First-principles data

crystal; symmetry; system; functional; volume per atom [Å^3/atom]; experiment
InGaZnO4 (indium gallium zinc oxide); R3m; +1% equibiaxial strain in (10-10); PET-OMAD-S+D3(BJ) (machine-learned potential); 12; -
RuCu; Amm2; -; r²SCAN+rVV10; 13; -
CaLaCd2Si2; Imm2; -; r²SCAN+rVV10; 24; -
ZnCrF6; R-3; under uniaxial strain of +1.2% in the [0001] direction; HISS; 13; -
β-beryllium monoxide; -; +4.5% equibiaxial strain in (110); r²SCAN+D3(BJ); 8; unstrained BeO (P42/mnm): volume 6.97 Å³/atom (diffraction)
Zr3SSe5; P3m1; -; HSE06+D3(BJ); 23; -
Zn3CdIn2P2N8; P1; -; PET-MAD-S 1.6 (machine-learned potential); 12; -
ZnCd2Se3; I2_12_12_1; -; HSE; 24; -